Computed values

Ag3Tl2BiO6 in C2/m, +1.6% biaxial strain in the (100) plane by PBE0-1/3+SOC -> computed smallest direct gap 3.686 eV, total energy per atom referenced to zero strain 2.854 meV/atom, direction-averaged in-plane stress σip (positive for tension) 1.729 GPa
Lu2BiTe in R-3m by r2SCAN (remark: without LO-TO splitting) -> highest phonon wavenumber at q = 0 (without LO–TO splitting) 136 1/cm
Rb3TeF in Pm-3m by HSE06 -> computed Eg 3.04 eV
ScIrRhSi2 in I-4m2 by r2SCAN -> formation enthalpy -1.08 eV/atom
COS in R3m, 3 GPa by MACE-MPA-0+D3(BJ) (machine-learned potential) (remark: without LO-TO splitting) -> highest phonon wavenumber at q = 0 (without LO–TO splitting) 2007 1/cm [experimental value: COS (R3m): highest zone-centre phonon = 2004 cm⁻¹ (film, 65 K, infrared transmission at normal incidence)]
Cs2PbF6 in P-3m1 by PBEsol -> elastic modulus C33 28.33 GPa, elastic modulus C44 10.34 GPa, ν (Hill average) 0.299, longitudinal sound velocity vl (polycrystalline) 2.529 km/s, S-wave velocity of the polycrystalline material 1.355 km/s, Debye temperature (elastic) 166.6 K
Hg3Zn2Te5 in I-4m2, +2.4% uniaxial strain along [001], other dimensions held by BLYP -> computed Eg 0.00 eV
BaAlGaTe4 in P-42m by LDA -> effective mass of electrons 0.24 m0